[GFN1-xTB (tight binding)] Ge3Si5Sn2 in #8: lowest optical-branch frequency at the BZ center (negative for an imaginary mode) = 39.36 1/cm
[r²SCAN] Mn4N in #221, under uniaxial strain of -0.8% in the [111] direction: N(E) within ~0.2 eV of EF = 0.851 states/eV per atom, spin polarization near the Fermi level = -62.16 %, largest local spin magnetic moment μ_spin = 3.966 μ_B [lab value: unstrained Mn4N (ε, Pm-3m): ordered moment = 3.85 μB (for Mn, 77 K, corner site Mn I (0,0,0), neutron diffraction)]
[PET-OMat-S (machine-learned potential)] AgCuNiSn in #47: V/N = 15.4 Å³/atom
[MACE-MPA-0+D3(BJ) (machine-learned potential)] CO2 in P42/mnm, started as P42/mnm (remark: doubtful: it relaxed to a cell whose proportions differ from the given one's by over 8%): V/N = 17.1 Å³/atom [lab value: CO2 (Pa-3): volume = 14.82 Å³/atom (150 K, diffraction)]
[rev-vdW-DF2] Hf4SnS9Te in P3m1: calculated VBM–CBM gap = 0.00 eV
[PBEsol] InPt2 in #194, in the unit cell of Ni2In: N(E) within ~0.2 eV of EF = 0.270 states/eV per atom
[MS0] YbAsO4 in I41/amd, +3% uniaxial strain along [001], other dimensions held (remark: doubtful): harmonic average of the effective mass of holes over crystal directions = 2.775 mₑ
[r²SCAN] CsHg4KNa2P4 in #107: density ρ = 5.828 g/cm3, mean distance to the closest neighbouring atom = 2.930 angstrom, lattice parameter along the a axis = 6.296 angstrom, average distance from the Hg site to its 4 nearest neighbors = 2.764 angstrom
[r2SCAN+rVV10] Al5Ir6Li in #65, under uniaxial strain of +1.5% in the [001] direction: calculated VBM–CBM gap = 0.00 eV
[HSE12s] Co5Ni3PdPt in #38: calculated VBM–CBM gap = 0.00 eV
[SOGGA11] Cu2InMn6 in #71 (remark: not the ground state; doubtful): V/N = 13.0 Å³/atom
[r²SCAN] MgPb3S2SeTe in #1: harmonic average of the effective mass of holes over crystal directions = 0.300 mₑ
[LDA] ilmenite CdO3Sn in #148, under uniaxial strain of +1% in the [11-20] direction: strain energy Es = 0.708 meV/atom, uniaxial tensile stress (negative in compression) = 1.796 GPa
[vdW-DF-C09] LuTaO4 in I41/amd: calculated smallest direct gap = 4.286 eV
[r2SCAN0] S12WY6 in #148: calculated VBM–CBM gap = 2.10 eV
[mTASK] AgCdCsS2 in #119: median energy of optical transitions = 7.758 eV
[vdW-DF-cx] Al4Ba2Ga3Ge in #115, (001)-plane biaxial strain: +3%: N(E) within ~0.2 eV of EF = 0.281 states/eV per atom
[HSE06] ScIrCoGe in F-43m: net magnetization = 0.27 μB per atom
[r²SCAN] Ga2Se2Te in I41md, +0.75% biaxial strain in the (001) plane: electron effective mass = 0.42 mₑ
[PET-OMAD-S (machine-learned potential)] Al4NbRu5 in #123, at 1.5 GPa: V/N = 13.6 Å³/atom
[MACE-MPA-0 (machine-learned potential)] Nb3WMo3 in Fmm2, -2.25% uniaxial strain along [010]: strain energy Es = 5.514 meV/atom, uniaxial tensile stress (negative in compression) = -4.705 GPa
[EAM (force field)] Ti3Mo4 in I4/mmm, +0.8% biaxial strain in the (001) plane: strain energy Es = 1.831 meV/atom, average of the two in-plane principal stresses (tension taken as positive) = 2.261 GPa
[r²SCAN] CoInPd2 in #123: density ρ = 10.38 g/cm3, mean distance to the closest neighbouring atom = 2.761 angstrom, lattice parameter along the a axis = 4.069 angstrom, lattice parameter c = 3.734 angstrom, average distance from the Co site to its 12 nearest neighbors = 2.800 angstrom
[DD-r2SCANH] AgC5N6H3 in #14, under uniaxial strain of +1.2% in the [001] direction: calculated VBM–CBM gap = 3.98 eV
[PBEsol] CIn2Ta2 in #166, in the unit cell of Zr2In2C: N(E) within ~0.2 eV of EF = 0.410 states/eV per atom
[BEEF-vdW] InNi3Sn2 in #63: enthalpy of formation = -0.16 eV per atom
[PBEsol] FeLiSe2 in #141: N(E) within ~0.2 eV of EF = 0.969 states/eV per atom, spin polarization near the Fermi level = -68.65 %, largest local spin magnetic moment μ_spin = 2.405 μ_B
[OFR2] MgTaO2 in C2/m: enthalpy of formation = -2.14 eV per atom
[HSE06+D3(BJ)] C2H12Ga2N2 in #14: calculated VBM–CBM gap = 6.03 eV
[r²SCAN] Au12Zn3Cu in Im-3m, +2.4% biaxial strain in the (001) plane, other dimensions held: calculated VBM–CBM gap = 0.00 eV
[r²SCAN] zinc-blende InSb in F-43m, -0.8% biaxial strain in the (110) plane: density ρ = 5.631 g/cm3, mean distance to the closest neighbouring atom = 2.825 angstrom, shortest center-to-vertex distance in the Sb coordination polyhedron = 2.825 angstrom, longest Sb–X distance (X = first-shell neighbor) = 2.834 angstrom, strain perpendicular to the (110) plane = 0.519 % [lab value: unstrained InSb (F-43m): density = 5.79 g/cm³ (single crystal, 298 K)]
[HSE06] FeCoPd6 in P4/mmm, -2.25% biaxial strain in the (001) plane, other dimensions held: N(E) within ~0.2 eV of EF = 0.433 states/eV per atom, spin polarization near the Fermi level = -54.87 %, largest local spin magnetic moment μ_spin = 3.773 μ_B